DFT results

| Crystal | Space group | Case | experiment | Theory | Remark | Result |
|---|---|---|---|---|---|---|
| α-Ga4GeO8 | C2/m | Hg substituting for Ga (6-fold site), 1 in 8 | - | r2SCAN+rVV10 | - | calculated max. energy gap near EF 1.088 eV; calculated highest occupied to lowest unoccupied eigenvalue gap 0.184 eV |
| cubic calcium metasilicate perovskite | Pm-3m | gold-for-calcium substitution (Au_Ca), 1/8 substitution | - | hybrid DFT (HSE06) | doubtful: the cell's symmetry or starting geometry may have kept it from a lower structure | calculated max. energy gap near EF 4.025 eV; calculated highest occupied to lowest unoccupied eigenvalue gap 0.468 eV |
| Pb2 Se1 Sn2 Te3 | P1 | chlorine-for-selenium substitution (Cl_Se), 1/4 substitution | - | hybrid DFT (HSE06) | - | calculated max. energy gap near EF 0.492 eV; calculated highest occupied to lowest unoccupied eigenvalue gap 0.000 eV |
| Ca1 F6 In1 V1 | P312 | neutral xenon interstitial (Xe_i), 27-atom simulation cell | - | DFT (r2SCAN) | doubtful | calculated max. energy gap near EF 1.165 eV |
| HP2-SiS2 | P21/c | Co substituting for Si (site 3 of 3), 1 in 12 | - | r2SCANh | - | calculated max. energy gap near EF 1.455 eV; calculated highest occupied to lowest unoccupied eigenvalue gap 1.455 eV; net μ_spin per cell 3 μ_B; highest spin magnetic moment among all atomic sites 2.449 μ_B |
| velikite (Cu2HgSnS4) | - | nickel-for-copper substitution (Ni_Cu), 1/8 substitution | undoped Cu2HgSnS4 (I-42m): band gap = 0.83 eV (powder, UV/Vis/NIR diffuse reflectance) | hybrid DFT (HSE06) | - | calculated max. energy gap near EF 0.490 eV; calculated highest occupied to lowest unoccupied eigenvalue gap 0.490 eV; net μ_spin per cell 1.002 μ_B; highest spin magnetic moment among all atomic sites 0.937 μ_B |
| Cu1 Ga1 O6 Si2 | R3 | - | - | HSEsol | doubtful | calculated max. energy gap near EF 2.418 eV |
| trigonal Na3InCl6 | P-31c | sulfur-for-chlorine substitution (S_Cl), 1/24 substitution | - | vdW-DF2 | doubtful | calculated max. energy gap near EF 2.159 eV |
| N3 Sc2 Y1 | Pmmn | - | - | hybrid DFT (HSE06) | - | calculated max. energy gap near EF 0.940 eV; calculated highest occupied to lowest unoccupied eigenvalue gap 0.940 eV |
| Cl1 Li4 N1 | C2/m | -1.5% biaxial strain in the (10-10) plane, indexed on the ordered cell | - | DFT-PBEsol | - | calculated max. energy gap near EF 1.658 eV; calculated highest occupied to lowest unoccupied eigenvalue gap 1.658 eV |
| Cd1 In4 Sb4 Se1 | Cm | - | - | hybrid DFT (HSE06) | - | calculated max. energy gap near EF 0.298 eV; calculated highest occupied to lowest unoccupied eigenvalue gap 0.298 eV |
| BaPd2S4 | P21/m | Te substituting for S (next to 1 S), 1 in 32 | - | DFT-PBEsol | - | calculated max. energy gap near EF 0.806 eV; calculated highest occupied to lowest unoccupied eigenvalue gap 0.806 eV |
| AgSe2O5 | P-1 | - | - | HSE06+D3(BJ) | doubtful: the cells may be in different spin or electronic states, so their differences needn't come from the stated change | calculated max. energy gap near EF 2.219 eV; calculated highest occupied to lowest unoccupied eigenvalue gap 0.000 eV |
| kyanite (Al2SiO5) | - | magnesium-for-aluminum substitution (Mg_Al) (site 2 of 4), 1/8 substitution | undoped Al2SiO5 (kyanite, P-1): band gap = 9.4 eV (300 K, normal-incidence specular reflectance) | PBE0 | doubtful: the moment doesn't fit the electron count, so bands are partly filled on this k-mesh | calculated max. energy gap near EF 7.297 eV; calculated highest occupied to lowest unoccupied eigenvalue gap 0.000 eV; net μ_spin per cell 0.500 μ_B; highest spin magnetic moment among all atomic sites 0.145 μ_B |
| ZnIn2Se4 (zinc indium selenide) | P-42m | tellurium-for-selenium substitution (Te_Se), 1/16 substitution | undoped ZnIn2Se4 (defect chalcopyrite, I-4): band gap = 1.82 eV (298 K) | hybrid DFT (HSE06) | - | calculated max. energy gap near EF 1.669 eV; calculated highest occupied to lowest unoccupied eigenvalue gap 1.669 eV |
| I1 In1 Te1 | C2/m | neutral vacancy on the indium sublattice (V_In), 36-atom simulation cell | - | vdW-DF-cx | - | calculated max. energy gap near EF 0.270 eV; calculated highest occupied to lowest unoccupied eigenvalue gap 0.270 eV |
| TiO2-II | Pbcn | La substituting for Ti, 1 in 8 | TiO2 (Pbcn): band gap = 3.18 eV (powder, nanostructure, valence-loss EELS and UV-VIS diffuse reflectance) | optB88-vdW | - | calculated max. energy gap near EF 2.178 eV; calculated highest occupied to lowest unoccupied eigenvalue gap 0.000 eV |
| Na4CdAs2 | R-3m | neutral Na vacancy (9-fold site), 28-atom cell | - | DD-RSH-CAM | doubtful: differences from other cells or methods may come from unequal k-meshes, smearings or other settings | calculated max. energy gap near EF 0.661 eV; net μ_spin per cell 1 μ_B; highest spin magnetic moment among all atomic sites 0.143 μ_B |
| rock-salt MgSe | Fm-3m | Mo substituting for Mg, 1 in 27 | undoped MgSe (zinc blende, F-43m): band gap = 4.05 eV (300 K) | PBEsol+U | doubtful: the moment doesn't fit the electron count, so bands are partly filled on this k-mesh | calculated max. energy gap near EF 1.110 eV; calculated highest occupied to lowest unoccupied eigenvalue gap 0.000 eV |
| zircon lutetium orthovanadate | - | - | band gap = 3.87 eV (luminescence excitation spectra) | HISS | - | calculated max. energy gap near EF 5.388 eV; calculated highest occupied to lowest unoccupied eigenvalue gap 5.388 eV |
| LiNbCl6 (lithium hexachloroniobate) | R-3 | - | - | DFT-PBEsol | - | calculated max. energy gap near EF 2.099 eV; calculated highest occupied to lowest unoccupied eigenvalue gap 2.099 eV |
| antifluorite Mg2Ge | Fm-3m | Hf substituting for Mg, 1 in 16 | undoped Mg2Ge (Fm-3m): band gap = 0.57 eV (0 K, indirect) | HSE03 | doubtful: the moment doesn't fit the electron count, so bands are partly filled on this k-mesh | calculated max. energy gap near EF 0.606 eV; calculated highest occupied to lowest unoccupied eigenvalue gap 0.000 eV; net μ_spin per cell 0.750 μ_B; highest spin magnetic moment among all atomic sites 0.290 μ_B |
| ZnB2C8N8 (zinc tetracyanoborate) | - | neutral carbon antisite on the nitrogen site (C_N) (site 2 of 2) in a sheet, 19-atom simulation cell | - | HSEsol | - | calculated max. energy gap near EF 4.238 eV; calculated highest occupied to lowest unoccupied eigenvalue gap 2.094 eV; net μ_spin per cell 1 μ_B; highest spin magnetic moment among all atomic sites 0.260 μ_B |
| SrPb2O2Cl2 | C2/m | neutral Sr vacancy, 28-atom cell | - | hybrid DFT (HSE06) | - | calculated max. energy gap near EF 2.733 eV; calculated highest occupied to lowest unoccupied eigenvalue gap 0.641 eV; net μ_spin per cell 2 μ_B; highest spin magnetic moment among all atomic sites 0.328 μ_B |